compound & space group & system & method & remark & result & measured \\
\hline
Ga2Mn2S5 & P63/mmc & lattice fixed to that of Co2Ga2S5 & HSE06 & - & net magnetic moment 1.11 μB/atom & - \\
GaBi2SbTe6 & Pm & Pm ordered phase, 30% dissimilar pairs & rVV10 & - & density of states within about 0.4 eV of the Fermi level 0.335 states/eV per atom & - \\
Co2NbTaSi4 & P-4m2 & - & PET-OMat-S (machine-learned potential) & - & formation energy -0.28 eV/atom & - \\
germanium diiodide & P63mc & lattice fixed to that of GeAt2 & HSE06 & doubtful & hole mass (harmonic mean over directions) 1.546 m_e & - \\
ordered In1.5Al0.5O3 & Cmc21 & lattice fixed to that of Lu3AlO6 & r2SCAN & - & calculated band gap 0.79 eV & - \\
SnTe & P63/mmc & - & LDA & - & volume 30.4 Å³/atom & SnTe (Fm-3m): volume = 31.55 Å³/atom (diffraction) \\
Al4ZnSb4S & R3m & lattice fixed to that of ZnAl4As4S & DSH & - & calculated smallest direct gap 0.950 eV & - \\
Zn4CdSe3Te2 & Cm & biaxial ε∥ = -0.8%, (001) plane & HSE06 & doubtful & hole mass (harmonic mean over directions) 0.475 m_e & - \\
Mg4GeTeSe4 & I4/m & - & PBEsol & - & mean electron effective mass 0.34 m_e & - \\
Ca2Sr2Sb2S & I4/mmm & +6.75% shear deformation between [001] and [110] & RS-DDH & - & calculated smallest direct gap 1.655 eV & - \\
InLi2Ce & P4/mmm & - & PET-OMat-S (machine-learned potential) & doubtful: it relaxed to a cell whose proportions differ from the given one's by over 8% & lowest optical phonon at the zone centre (negative if imaginary) 62.21 cm⁻¹ & - \\
Mo4N3 & C2/m & - & PBEsol & - & lowest optical phonon at the zone centre (negative if imaginary) 155.6 cm⁻¹ & - \\
ordered LaAs0.8P0.2 & I4/mmm & - & PBEsol & - & formation energy -1.54 eV/atom & - \\
HgCd2MgTe4 & P3m1 & P3m1 ordered phase, 20% dissimilar pairs & SevenNet-0 (machine-learned potential) & - & volume 36.0 Å³/atom & - \\
PtNiTa & C2/m & external pressure of 3 GPa & r2SCAN & doubtful: the average over energy may be far from the value at the Fermi level itself, and can even change the other way & density of states within about 0.4 eV of the Fermi level 0.409 states/eV per atom & - \\
rocksalt magnesium oxide & - & - & LDA & - & volume 9.2 Å³/atom & volume = 9.34 Å³/atom (296 K, diffraction) \\